Sr4CaO5 (space group I4/m), (001) surface, 10.1 Å film
functional: WC
ionization potential: 3.12 eV

Fe2CeGe2 (space group I4/mmm)
functional: PBEsol
lattice constant a: 4.036 Å
lattice constant c: 9.693 Å
density: 8.351 g/cm³
mean distance to the nearest neighbour: 2.475 Å
mean distance from Fe to its 4 nearest neighbours: 2.310 Å
expt.: a = 4.07 Å (CeAl2Ga2 type)

Ruddlesden-Popper Fe2Sr3O6
functional: MS-PBEl
remark: not the ground state
density of states within about 0.4 eV of the Fermi level: 0.207 states/eV per atom
spin polarisation near the Fermi level: -56.90 %
largest spin moment on one atom: 3.800 μB

Hf2V3Co (space group R-3m)
functional: rev-vdW-DF2
remark: doubtful: the average over energy may be far from the value at the Fermi level itself, and can even change the other way
density of states within about 0.4 eV of the Fermi level: 1.070 states/eV per atom

Ge2SeTe (space group R3m), (11-20) surface, 8.2 Å film
functional: BLYP
ionization potential: 4.65 eV

(11-20)-oriented BiY2Te surface (space group R-3m), 8.7 Å thick film
functional: AM05
calculated band gap: 0.00 eV

GaAg2BS4 (space group I-4)
functional: PBEsol
formation energy: -0.42 eV/atom

Al3Nb5, (101)-cut slab, ~11 Å thick, outermost Nb replaced by Ta
functional: SCAN+rVV10
density of states within about 0.2 eV of the Fermi level: 0.824 states/eV per atom

CoFe11 (space group P-6m2), substitutional Ga on the Fe site (site 1 of 6), doped with 9.09% gallium
functional: PBEsol
remark: doubtful
net spin moment of the cell: 1.303 μB

LiO2 (space group Pa-3)
functional: MACE-MPA-0 (machine-learned potential)
volume: 9.8 Å³/atom
expt.: LiO2 (Fm-3m): volume = 8.59 Å³/atom (diffraction)

(100)-oriented In5Pt surface (space group I4/mcm), 7.0 Å thick film
functional: PBEsol
work function: 4.09 eV

Y2Pt3CuGa4 (space group C222), Sc substituting for Y, 1 in 6
functional: PET-OMAD-S (machine-learned potential)
substitution energy: 0.60 eV

HfSbTe4 (space group C2/m), 2D form, 2-layer
functional: rVV10
work function: 5.36 eV

Ti7NbMo2Ni2 (space group I4mm)
functional: PET-OMat-S (machine-learned potential)
highest zone-centre vibration of the computed cell: 254.7 cm⁻¹
energy of mixing from Ti4MoNi and Nb4MoNi in the P4/mmm structure: 7.519 meV/atom

Ag3Au (space group C2/m), neutral vacancy on the Au sublattice, calculated in a cell of 36 atoms
functional: r2SCAN+SOC
density of states within about 0.4 eV of the Fermi level: 0.261 states/eV per atom

Ca2MnPd9 (space group P4/mmm), neutral Pd vacancy (site 3 of 4), 24-atom cell, from the pure elements
functional: r2SCAN
formation energy: 1.08 eV

CuSn3O4, 2D form
functional: PBEsol
remark: doubtful
work function: 4.65 eV

FePTe (space group P21/c)
functional: r2SCAN
lattice constant a: 6.048 Å
lattice constant b: 5.938 Å
lattice constant c: 6.033 Å

GaNiRuMg (space group F-43m), neutral antisite Ni on the Ru sublattice, calculated in a cell of 32 atoms
functional: PBEsol
density of states within about 0.4 eV of the Fermi level: 0.422 states/eV per atom

ordered ZnS0.75Te0.25 (space group Cm), substitutional As on the S site (site 5 of 6), site fraction 1/12
functional: SCAN+rVV10
remark: doubtful: it includes the strain energy of another functional's geometry
substitution energy: 2.12 eV

Sr3Sc4O9 (space group R3), Pb substituting for Sc (site 2 of 4), 1 in 8
functional: PET-OMat-S (machine-learned potential)
substitution energy: 7.07 eV

Ca2MgPt7P3 (space group I-4m2), neutral Mg interstitial, 26-atom cell, from the pure elements
functional: LDA
remark: doubtful: it includes the strain energy of another functional's geometry
formation energy: -0.76 eV

(001)-oriented Ir3Cr surface (space group Pmmn), 9.3 Å thick film
functional: PBEsol
work function: 5.35 eV

Zn4Cd2MgS7 (space group Cm), neutral vacancy on the S sublattice (site 6 of 7), 28-atom host supercell, chemical potentials taken from the elemental phases
functional: WC
remark: doubtful: it includes the strain energy of another functional's geometry
formation energy: 3.49 eV

(010)-oriented ordered Hg0.4Zn0.6Te surface (space group Cm), 4.4 Å thick film
functional: SevenNet-l3i5 (machine-learned potential)
surface energy: 0.11 J/m2

(110)-oriented ZnMg2N2 surface (space group I4/mmm), 6.6 Å thick film
functional: LDA
electron affinity: 3.64 eV

Cd18Se6Te11S (space group P31m)
functional: HSE06
calculated widest gap near the Fermi level: 1.130 eV
calculated gap between filled and empty levels: 1.130 eV

Al6Ga4P5Sb5 (space group P1), neutral vacancy on the Sb sublattice (site 3 of 5), 40-atom host supercell, chemical potentials taken from the elemental phases
functional: r2SCAN+D4
remark: doubtful: it includes the strain energy of another functional's geometry
formation energy: 3.57 eV

(100)-oriented Ir2TaYSb2 surface (space group Pmn21), 11.2 Å thick film
functional: HSE06
calculated smallest direct gap: 0.447 eV

Li2TeS3 (space group P21/c), (010) surface, 11.3 Å film
functional: SG4
remark: doubtful: it includes the strain energy of another functional's geometry
surface energy: 0.97 J/m2

(11-20)-oriented InMg2N surface (space group R-3m), 8.0 Å thick film
functional: r2SCAN+D3(BJ)-ATM
remark: doubtful
density of states within about 0.2 eV of the Fermi level: 0.167 states/eV per atom

Al4PAsSb2 (space group P3m1)
functional: r2SCAN
electron effective mass: 0.23 m_e